DFT results

Q: What does r²SCAN+rVV10 give for Mg3CdZn2S6 [#8]?
A: The theoretical minimum vertical band gap is 2.914 eV.

Task: estimate the HSE06+D3(BJ) result for BiSH [P3m1] (on the lattice of BiSF).
Answer: theoretical minimum vertical band gap 1.591 eV

Q: What does r²SCAN give for ordered Hf0.75Ti0.25O2 [#166] (at 16 GPa)?
A: The theoretical minimum vertical band gap is 2.582 eV.

Q: What does HSE06+D3(BJ) give for C6Cl4BrNO [#4]?
A: The theoretical minimum vertical band gap is 2.582 eV.

As measured, unstrained SiC (cubic, F-43m) has a smallest direct gap of 6.0 eV (300 K).
Task: estimate the HSE06 result for 33R-silicon carbide ((10-10) plane strained biaxially by -1.2%).
Answer: theoretical minimum vertical band gap 4.126 eV

Experimentally, unstrained Zn3V2O8 (Cmce) has a band gap of 2.96 eV (powder, UV-vis absorption edge with integrating sphere).
Task: estimate the LDA result for zinc orthovanadate [#166] (+2% biaxial strain in (0001), no Poisson relaxation).
Answer: theoretical minimum vertical band gap 2.975 eV

Q: What does WC give for Cd3Be2STe4 [#8] (applied [010]–[100] shear of +3%)?
A: The theoretical minimum vertical band gap is 1.043 eV.

Q: What does evGW@r²SCAN give for TeAsI [#11] (+2.4% biaxial strain in (100), no Poisson relaxation)?
A: The theoretical minimum vertical band gap is 1.515 eV.